{"compound": "scandium gold oxide ScAuO2", "space_group": "R-3m", "system": "under an applied pressure of 10 GPa", "method": "DFT-r2SCAN", "calculated smallest direct gap [eV]": 2.077}
{"compound": "Ge4SSe2Te", "space_group": "Pm", "system": "-1.5% uniaxial strain parallel to [100]", "method": "PBE0@PBE", "calculated smallest direct gap [eV]": 1.823}
{"compound": "sodium lithium magnesium fluoride NaLiMg2F6", "space_group": "Amm2", "system": "under biaxial strain of +1% in the (100) plane", "method": "DFT-r2SCAN", "calculated smallest direct gap [eV]": 8.060}
{"compound": "MoSSe", "system": "2D sheet, biaxially strained in plane by +2%", "method": "DFT-HSE06", "calculated smallest direct gap [eV]": 1.793}
{"compound": "bismuth niobate", "space_group": "Cmmm", "method": "DFT-r2SCAN", "calculated smallest direct gap [eV]": 1.676, "expt.": "BiNbO4 (P-1): band gap 3.36 eV (powder, diffuse reflectance)"}
{"compound": "Sr6CN2Se", "space_group": "P4/mmm", "method": "PBEsol0", "calculated smallest direct gap [eV]": 1.121}
{"compound": "cuprous aluminum tetrachloride", "space_group": "Cmmm", "system": "under an applied pressure of 6 GPa", "method": "DFT-HSE06", "calculated smallest direct gap [eV]": 3.356, "expt.": "CuAlCl4 (P-42c) at ambient pressure: optical gap 4.3 eV (powder, diffuse reflectance edge)"}
{"compound": "wurtzite aluminum antimonide", "space_group": "P63mc", "system": "biaxially strained by -4.5% in the (0001) plane, cell otherwise fixed", "method": "HSE06@PBE", "calculated smallest direct gap [eV]": 2.187, "expt.": "unstrained AlSb (zincblende, F-43m): smallest direct gap 2.22 eV (298 K, electroreflectance)"}
{"compound": "YScAl4N6", "space_group": "Cm", "system": "+1.5% biaxial strain in the (001) plane, other dimensions held", "method": "DFT-PBE", "calculated smallest direct gap [eV]": 1.702}
{"compound": "LaH2F", "space_group": "P6/mmm", "system": "-3% uniaxial strain parallel to [11-20]", "method": "GW (G₀W₀@PBE)", "calculated smallest direct gap [eV]": 3.639}
{"compound": "InSc4B2N7", "space_group": "Cm", "system": "under biaxial strain of -1% in the (001) plane", "method": "DFT-PBE", "calculated smallest direct gap [eV]": 0.754}
{"compound": "scandium indium nitride Sc4In3N7", "space_group": "R-3m", "system": "14% unlike-species pairs, R-3m ordering", "method": "vdW-DF", "calculated smallest direct gap [eV]": 0.996}
{"compound": "KMoS2", "space_group": "P-1", "system": "+2% uniaxial strain along [100], other dimensions held", "method": "HSE03", "calculated smallest direct gap [eV]": 1.220}
{"compound": "barium cadmium fluoride Ba3CdF8", "space_group": "Pm-3m", "method": "HSE06@PBE", "calculated smallest direct gap [eV]": 6.841}
{"compound": "Sn2TiSi3O12", "space_group": "P2", "system": "under biaxial strain of -1% in the (100) plane", "method": "DFT-PBEsol", "calculated smallest direct gap [eV]": 3.414}
{"compound": "GeSiN2O", "space_group": "Cc", "system": "under biaxial strain of +1.5% in the (010) plane", "method": "HSE06@PBE", "calculated smallest direct gap [eV]": 5.153}
{"compound": "CdPbSSe", "space_group": "R3m", "system": "+1% biaxial strain in the (10-10) plane", "method": "rev-vdW-DF2", "calculated smallest direct gap [eV]": 0.831}
{"compound": "lead aluminum tin oxide PbAl2SnO6", "space_group": "I-42m", "method": "DFT-PBEsol", "calculated smallest direct gap [eV]": 1.212}
{"compound": "tetragonal barium titanate", "space_group": "P4mm", "system": "under biaxial strain of +2.4% in the (110) plane", "method": "DFT-HSE06", "calculated smallest direct gap [eV]": 3.706, "expt.": "unstrained BaTiO3 (P4mm): smallest direct gap 3.05 eV (298 K, optical absorption)"}
{"compound": "rutile-type zirconia", "system": "under biaxial strain of -2.25% in the (001) plane", "method": "HSE06@PBE", "calculated smallest direct gap [eV]": 5.643, "expt.": "unstrained ZrO2 (monoclinic, P21/c): smallest direct gap 5.3 eV (electron energy loss spectroscopy)"}
{"compound": "Ge2Ga2O5", "space_group": "P-3m1", "method": "DFT-HSE06", "calculated smallest direct gap [eV]": 1.842}
{"compound": "Sn2Cs2Br3I3", "space_group": "Cmmm", "method": "HSE06@PBE", "calculated smallest direct gap [eV]": 0.479, "expt.": "Sn2Cs2Br3I3 (alloy, Pm-3m): band gap 1.56 eV (diffuse reflectance)"}
{"compound": "Pb4S2SeTe", "space_group": "P2/m", "method": "DFT-HSE06", "calculated smallest direct gap [eV]": 0.614}
{"compound": "lutetium gallium oxide LuGaO3", "space_group": "P3m1", "method": "GW (G₀W₀@PBE)", "remark": "doubtful", "calculated smallest direct gap [eV]": 0.250}